DFT results

Within hybrid DFT (HSE06), the ZnCaSr₄(1 1 0) surface in P4/mmm (11.1 Å film) (remark: doubtful: it includes the strain energy of another functional's geometry) is found to have a surface energy γ of 0.39 J/m2.

Within hybrid DFT (HSE06), the (101) surface of Nb5Cu in P4/mmm (12.4 Å film) (remark: doubtful: it includes the strain energy of another functional's geometry) is found to have a surface energy γ of 2.47 J/m2.

Within PET-MAD-S 1.6 (machine-learned potential), Ga₅Al₃N₄P₄ in P1 is found to have a modulus of rigidity (Hill average) of 72.70 GPa, a VRH Young's modulus of 181.5 GPa, a largest normal-mode wavenumber at the simulation cell's Brillouin-zone center of 665.0 cm⁻¹, an E_mix (ref. Ga₂NP and Al₂NP, both Cm) of 18.44 meV/atom, a polycrystalline Poisson's ratio ν (Hill average) of 0.248 and a calculated Vickers hardness (empirical relation) of 10.98 GPa.

Experiment gives NiWO4 (P2/c) an ordered moment of 2.25 μB (single crystal, for Ni, single-crystal neutron diffraction). wolframite nickel tungstate was studied in vdW-DF-cx (remark: not the ground state), where its maximum local spin moment equals 1.533 μ_B.

Ir₂Mn₃Se₈ in C2/m was studied in DFT (PBEsol) (remark: not the ground state), where its computed band-gap energy equals 0.00 eV.

Within r²SCAN+rVV10, the Ga₄Ni₃Sr₃(11-20) surface in R3m (5.1 Å film) is found to have a work function Φ of 3.08 eV.

Within TASK, a thin (001)-oriented layer of Al₂Ni₂Co (about 7 Å thick (on the ordered crystal's own axes), with Ag for the outermost Ni) is found to have an average DOS within approximately ±0.2 eV of the Fermi level of 0.277 states/eV per atom, a spin polarization near the Fermi level of 32.37 % and a maximum local spin moment of 0.498 μ_B.

scandium arsenate in P2₁/c was studied in DFT (PBEsol), where its harmonic mean of the directional hole effective masses equals 2.040 mₑ and its 50th-percentile optical transition energy equals 8.006 eV.

SnTa₂Te₆ in C2/m was studied in r²SCAN+rVV10, where its average DOS within approximately ±0.4 eV of the Fermi level equals 0.453 states/eV per atom, its modulus of rigidity (Hill average) equals 19.08 GPa, its VRH Young's modulus equals 47.38 GPa and its polycrystalline Poisson's ratio ν (Hill average) equals 0.241.

Within DFT (r2SCAN), the (100) surface of CaZn2GaAl in Imm2 (10.2 Å film) (remark: doubtful) is found to have an average DOS within approximately ±0.2 eV of the Fermi level of 0.366 states/eV per atom.

A thin (111)-oriented layer of platinum (about 9 Å thick, with Co for the outermost Pt) was studied in WC, where its net magnetization equals 1.16 μB/atom.

Within DFT (r2SCAN), the neutral Vac(Au) defect (12-fold site) in In₂AgAu₈ in Immm (33-atom cell, from the pure elements) is found to have a formation enthalpy of 0.42 eV.

The neutral Se(Ag) defect in Ag₂SbTe₂Se in Cm (36-atom cell) was studied in DFT (PBEsol) (remark: doubtful: the average over energy may be far from the value at the Fermi level itself, and can even change the other way), where its average DOS within approximately ±0.4 eV of the Fermi level equals 0.528 states/eV per atom.

the Cu₃Ni₃Ti₂(10-10) surface in R32 (5.9 Å film) was studied in DFT (LDA), where its average DOS within approximately ±0.2 eV of the Fermi level equals 0.821 states/eV per atom.

Within revTPSS, TiS3 in Cmcm (remark: doubtful: it includes the strain energy of another functional's geometry) is found to have a formation energy of -1.04 eV per atom.

The Fe(Pt) defect in PtRhSi in F-43m (1 in 8) was studied in PET-OMat-S (machine-learned potential), where its energy of substitution equals 1.54 eV.

Within GAM, Al₃MoSc₂ in R-3m is found to have an average DOS within approximately ±0.4 eV of the Fermi level of 0.735 states/eV per atom.

SnGaAuZr in Pmmm was studied in DFT (r2SCAN), where its lattice constant a equals 4.057 Å, its length of lattice vector b equals 4.242 Å and its cell parameter along the c axis equals 4.483 Å.

The As(Ge) defect in Y₅Ge₃C in P6₃/mcm (1 in 12) was studied in DFT (PBEsol), where its energy of substitution equals -1.17 eV.

Within DFT (PBEsol), Y2Mg3Si2 in P-1 is found to have a cell volume per atom of 21.5 Å³ per atom.

Within TM, a neutral Al vacancy (next to 3 Ag and 9 Al) in Ag3Al5 in P2/m (32-atom cell, Ag-rich) (remark: doubtful: it includes the strain energy of another functional's geometry) is found to have a formation enthalpy of 1.13 eV.

The (11-20) surface of MgScS2 in R-3m (7.2 Å film) was studied in DFT (PBEsol), where its average DOS within approximately ±0.2 eV of the Fermi level equals 0.694 states/eV per atom.

Within HSEsol, the D019 GaFe₃(10-10) surface (13.2 Å film) (remark: doubtful) is found to have a work function Φ of 4.58 eV.

The neutral Vac(F) defect (2-fold site) in cesium trifluoromethoxide in P2₁/c (24-atom cell) was studied in hybrid DFT (HSE06), where its largest displacement of a host atom equals 0.072 Å.

AuNi5Te8 in I-4m2 was studied in DFT (r2SCAN), where its lattice constant a equals 7.680 Å and its cell parameter along the c axis equals 10.86 Å.

Within rMS-RPBEl, the In(Mo) defect in MoTaS₃Te in P2/m (1 in 4) is found to have an average DOS within approximately ±0.4 eV of the Fermi level of 0.446 states/eV per atom.

Within DFT (PBEsol), the Cu(Nb) defect in A15 Nb₃Si in Pm-3n (1 in 24) is found to have an energy of substitution of 0.59 eV.

The (110) surface of Ti4Ga5Sn in P4/m (9.0 Å film) was studied in DFT (r2SCAN), where its average DOS within approximately ±0.2 eV of the Fermi level equals 0.751 states/eV per atom.

Within PET-OMat-S (machine-learned potential), Pd₂FeSeS in Ima2 is found to have a bulk modulus B of 116 GPa.

The Ta(Nb) defect in RhNb in P4/mmm (1 in 16) was studied in hybrid DFT (HSE06), where its average DOS within approximately ±0.4 eV of the Fermi level equals 0.683 states/eV per atom.

Within DFT (r2SCAN), the Zn(Cr) defect (site 1 of 2) in TiCr₂MnSe₆ in R3 (1 in 6) is found to have a net μ_spin per cell of 1 μ_B and a maximum local spin moment of 4.170 μ_B.

A two-dimensional crystal of SnWNbS₆ in Cm (2 layers) was studied in HSE06+D3(BJ), where its average DOS within approximately ±0.2 eV of the Fermi level equals 0.278 states/eV per atom.